Computed values

CaSi2 [P4332, #212] by PET-OMAD-S (machine-learned potential) => mean atomic volume 21.1 A^3/atom [observed: CaSi2 (P-3m1): volume 22.25 Å³/atom (diffraction)]
PF3 [Ama2, #40], +0.75% (100) biaxial strain by r2SCAN+D3(BJ) => mean atomic volume 16.5 A^3/atom
Ag5GaAs [P4/mmm, #123] by PET-OMat-S (machine-learned potential) => mean atomic volume 19.0 A^3/atom
Ni4Rh [I4/m] by r²SCAN => mean atomic volume 11.3 A^3/atom
InGaAl3Sb5 [Cm, #8], +1.6% (001) biaxial strain by PET-OMat-S+D3(BJ) (machine-learned potential) => mean atomic volume 30.6 A^3/atom
Zn3Hg2STe4 [R3m, #160] by HISS => mean atomic volume 29.0 A^3/atom
KYHfTiO6 [F-43m, #216], under an applied pressure of 8 GPa by MS1 => mean atomic volume 12.1 A^3/atom
MgScAl6 [P4/mmm, #123], +1% (001) biaxial strain by PET-OMAD-S (machine-learned potential) => mean atomic volume 17.4 A^3/atom
EuPtAl2 [R3m] by MACE-MPA-0 (machine-learned potential) => mean atomic volume 22.2 A^3/atom
GaAl2B2P5 [R3m, #160] by r2SCAN+D3(BJ) => mean atomic volume 16.6 A^3/atom
MgGa [C2/m, #12] by BEEF-vdW => mean atomic volume 19.9 A^3/atom [observed: MgGa (I41/a): volume 19.16 Å³/atom (diffraction)]
Sr2CuN2O8 [C2/m, #12] by GGA-PBEsol => mean atomic volume 12.8 A^3/atom
NiPd3Au3Al [C2, #5] by EAM (force field) (remark: doubtful: it relaxed to a cell whose proportions differ from the given one's by over 8%) => mean atomic volume 15.4 A^3/atom
CuPt-ordered In2AsSb, under an applied pressure of 6 GPa by MACE-MPA-0 (machine-learned potential) => mean atomic volume 29.6 A^3/atom
Ca2ZnO3 [P-3m1, #164] by SevenNet-l3i5 (machine-learned potential) => mean atomic volume 12.7 A^3/atom
InHBr2 [I4/mcm, #140] by GGA-PBEsol => mean atomic volume 25.8 A^3/atom